Simulation summary

Task: estimate the revPBE+D3(BJ) result for the (100) facet of SnCuO$_2$ (space group P4/nmm) (film 7.7 angstroms in thickness).
Answer: vacuum work function 4.48 eV

Task: estimate the DFT-r2SCAN result for the (11$\bar{2}$0) facet of α-NiS (film 6.8 angstroms in thickness).
Answer: vacuum work function 5.06 eV

Experimentally, TaSi2 (P6222) has a work function of 4.71 eV (298 K).
Q: What does vdW-DF-cx give for the (0001) facet of hexagonal TaSi$_2$ (film 4.4 angstroms in thickness)?
A: The vacuum work function is 4.49 eV.

Task: estimate the DFT-PBEsol result for the (110) facet of GeNiSi (space group F$\bar{4}$3m) (film 9.9 angstroms in thickness).
Answer: vacuum work function 4.77 eV

Experiment gives NiSi2 (Fm-3m) a work function of 5.03 eV.
Q: What does DFT-PBEsol give for the (111) facet of NiSi$_2$ (space group Fm$\bar{3}$m) (film 9.3 angstroms in thickness)?
A: The vacuum work function is 4.53 eV.

Task: estimate the DFT-PBEsol result for the (100) facet of VCoSi (space group Pnma) (film 5.9 angstroms in thickness).
Answer: vacuum work function 4.87 eV

Task: estimate the DFT-PBE result for the (001) surface of rock-salt LaSb (space group Fm-3m) (12.9 Å film).
Answer: vacuum work function 3.92 eV

Q: What does DFT-PBEsol give for the (111) surface of CeAl3 (space group Pm-3m) (9.9 Å film)?
A: The vacuum work function is 3.47 eV.

Task: estimate the DFT-PBEsol result for $\mathrm{S_{I}}$ in a sheet of Pd$_5$AlI$_2$ (on 1 of 8 sublattice sites) (remark: doubtful).
Answer: vacuum work function 4.48 eV

Task: estimate the PW91 result for a (10-10) film of Ag (about 10 Å thick).
Answer: vacuum work function 4.36 eV

Measurements on VO2 (P21/c) find a work function of 4.81 eV.
Task: estimate the vdW-DF-cx result for the (100) facet of VO$_2$(R) (film 11.5 angstroms in thickness).
Answer: vacuum work function 5.77 eV

Q: What does BLYP give for the (11$\bar{2}$0) facet of IrCu (space group R$\bar{3}$m) (film 8.0 angstroms in thickness)?
A: The vacuum work function is 4.37 eV.

Task: estimate the DFT (LDA) result for a (010)-oriented film of Sc$_2$In$_3$AlN$_6$ (~10 Å thick, indexed on the ordered crystal's axes, outermost N replaced by Sb).
Answer: vacuum work function 4.95 eV

Task: estimate the SCAN result for $\mathrm{Ta_{Hf}}$ in a sheet of HfZrS$_4$ (Ta doping level: 25%).
Answer: vacuum work function 5.32 eV

Q: What does r2SCAN+rVV10 give for the (010) surface of Ru2PtNi (space group C2/m) (6.7 Å film)?
A: The vacuum work function is 4.80 eV.

Q: What does DFT-PBEsol give for the (010) facet of HfMoSi (space group Pnma) (film 6.9 angstroms in thickness)?
A: The vacuum work function is 4.02 eV.

Experimentally, WN (phase not stated) has a work function of 5 eV (capacitor top electrode material).
Q: What does DFT-r2SCAN give for the (11$\bar{2}$0) facet of WC-type WN (film 5.7 angstroms in thickness)?
A: The vacuum work function is 4.59 eV.

Q: What does DFT-r2SCAN give for the (11-20) surface of L11 PtPd (space group R-3m) (9.8 Å film)?
A: The vacuum work function is 5.05 eV.

Task: estimate the DFT-PBEsol result for the (100) facet of Hf$_3$Si$_2$ (space group P4/mbm) (film 10.5 angstroms in thickness).
Answer: vacuum work function 3.88 eV

Q: What does DFT-r2SCAN give for the (010) facet of CrB-type ZrNi (film 14.8 angstroms in thickness)?
A: The vacuum work function is 3.66 eV.

Q: What does DFT-PBEsol give for the (100) surface of YTiGe (space group P4/nmm) (10.0 Å film)?
A: The vacuum work function is 3.64 eV.

Task: estimate the DFT-PBE result for the (001) facet of K2NiF4-type Cs$_2$AgF$_4$ (space group I4/mmm) (film 14.8 angstroms in thickness).
Answer: vacuum work function 4.18 eV

Q: What does DFT-PBEsol give for the (110) facet of Li$_2$MgTl (space group Fm$\bar{3}$m) (film 7.1 angstroms in thickness)?
A: The vacuum work function is 3.68 eV.

Q: What does DFT-r2SCAN give for the (110) surface of β-LiPb (space group Pm-3m) (17.6 Å film)?
A: The vacuum work function is 3.67 eV.

Q: What does DFT-PBEsol give for a (110)-oriented film of LiIrGa$_2$ (around 8 angstroms thick, outermost lithium swapped out for cadmium)?
A: The vacuum work function is 4.25 eV.

Task: estimate the DFT-PBEsol result for the (100) facet of TiVO$_4$ (space group Cmmm) (film 12.9 angstroms in thickness).
Answer: vacuum work function 5.73 eV

Experimentally, C (graphene monolayer, P63/mmc) has a work function of 4.4 eV (monolayer, UPS).
Q: What does rVV10 give for a freestanding sheet of graphite (C) (space group P6$_3$/mmc) (2-layer) (remark: doubtful)?
A: The vacuum work function is 4.34 eV.

Task: estimate the PBE+rVV10L result for the (100) facet of PdNiGe$_2$ (space group Pmn2$_1$) (film 7.1 angstroms in thickness).
Answer: vacuum work function 4.56 eV

Q: What does r2SCAN+rVV10 give for a freestanding sheet of TiOBr (space group Pmmn) (2-layer)?
A: The vacuum work function is 4.84 eV.

Task: estimate the DFT-PBEsol result for a freestanding sheet of YCl.
Answer: vacuum work function 4.73 eV

In experiments on PtSi (Pnma), the work function is 4.97 eV.
Task: estimate the DFT-PBE result for the (001) surface of orthorhombic PtSi (space group Pnma) (12.0 Å film).
Answer: vacuum work function 4.71 eV

Q: What does WC give for the (110) facet of CsCl-type LiHg (film 9.2 angstroms in thickness)?
A: The vacuum work function is 3.66 eV.